orthorhombic Ag2ClBr (space group No. 74), ε_biax = +3.6% in the (001) plane, all other strains zero by GGA-PBE => calculated band gap Eg 0.7 eV
MgSnO2 (space group P4/nmm) by HSE06@PBE => calculated band gap Eg 2.8 eV
trigonal LiAgB2Ge2 (space group No. 164) by r²SCAN => calculated band gap Eg 0.0 eV
2H-WS2 by LDA => calculated band gap Eg 0.8 eV; vs experiment: band gap 1.3 eV (approximate)
hexagonal Ti2TaAlC2 (space group No. 194), biaxially strained by -3.6% in the (0001) plane by GGA-PBEsol => calculated band gap Eg 0.0 eV
tetragonal Sc2InN3 (space group No. 139), biaxially strained by -1% in the (001) plane by HSE03 => calculated band gap Eg 1.3 eV
trigonal BaCd2P2 (space group No. 164), biaxially strained by -1.6% in the (0001) plane by PW91 => calculated band gap Eg 0.7 eV; vs experiment: unstrained BaCd2P2 (P-3m1): band gap 1.51 eV (extrapolated with Varshni's formula, for 0 K, by photoluminescence)
tetragonal BaSrTi2O6 (space group No. 107) by GLLB-SC => calculated band gap Eg 3.9 eV; vs experiment: Ba0.5Sr0.5TiO3 (alloy, Pm-3m): optical gap 3.96 eV (film)
monoclinic GeSn2S3Se3 (space group No. 8) by HSE06 => calculated band gap Eg 1.3 eV
monoclinic MoWB8 (space group No. 12), uniaxial strain ∥ [001]: +2.4% by GGA-PBEsol => calculated band gap Eg 0.0 eV
trigonal Cd6S5Se (space group No. 156) by HSE06@PBE => calculated band gap Eg 1.6 eV
tetragonal Pb2ZrTiO6 (space group No. 123) by GGA-PBEsol => calculated band gap Eg 2.2 eV
cubic Tl2WCl6 (space group No. 225), with the lattice vectors of Cs2WCl6 by GGA-PBE => calculated band gap Eg 0.0 eV
Ge3N4 (space group P31c) by PBE+D3(BJ) => calculated band gap Eg 2.3 eV
As2Sb2S3Te2Se, isolated sheet by GLLB-SC => calculated band gap Eg 1.3 eV
trigonal Au2SrSnO4 (space group No. 164), biaxially strained by +1.2% in the (10-10) plane by LDA => calculated band gap Eg 0.0 eV
orthorhombic LuNbO4 (space group No. 65) by LAK => calculated band gap Eg 2.8 eV
monoclinic Pt3LiPd (space group No. 10) by SCAN => calculated band gap Eg 0.0 eV
PtS2, isolated sheet by GFN1-xTB (tight binding) => calculated band gap Eg 1.5 eV
rhombohedral C (space group No. 166), initialized in form 1 of R-3m by r²SCAN => calculated band gap Eg 0.0 eV; vs experiment: C (diamond, Fd-3m): band gap 5.5 eV (298 K)
trigonal Ga2AlAs3 (space group No. 156), biaxially strained by -1.6% in the (10-10) plane by HSE06 => calculated band gap Eg 1.4 eV
normal spinel Mg2SnO4 by WC => calculated band gap Eg 1.8 eV
tetragonal Hf2Mo3N5 (space group No. 139) by GGA-PBEsol => calculated band gap Eg 0.0 eV
HfVSn2S8 (space group C2/m) by r²SCAN (remark: doubtful: so small a gap may close between the k-points) => calculated band gap Eg 0.0 eV
CaI2, isolated sheet by GGA-PBE => calculated band gap Eg 4.1 eV
tetragonal Li2TaNbO6 (space group No. 83), at 1.5 GPa by HSE06@PBE => calculated band gap Eg 3.9 eV
CaTiO3 (space group P4mm), on the lattice of PbTiO3 by GW (G0W0@PBE) => calculated band gap Eg 4.2 eV; vs experiment: unstrained CaTiO3 (Pnma): band gap 3.6 eV (approximate)
SnYSbTe4, sheet, on the lattice of SnBiSbTe4 by PBEsol+SOC => calculated band gap Eg 0.2 eV
monoclinic HfO2 (space group P21/c) by PBE0 => calculated band gap Eg 6.4 eV; vs experiment: band gap 6.0 eV (monoclinic, approximate)
monoclinic TaNbSb2O10 (space group No. 6) by HSE06@PBE => calculated band gap Eg 2.6 eV
tetragonal AuAlS2 (space group No. 123), biaxially strained by -1% in the (010) plane by LDA => calculated band gap Eg 0.0 eV
h-BN (space group P63/mmc), +1.5% uniaxial strain along [1-100] by GGA-PBEsol => calculated band gap Eg 3.4 eV; vs experiment: unstrained BN (hexagonal, P63/mmc): band gap 6.4 eV (approximate)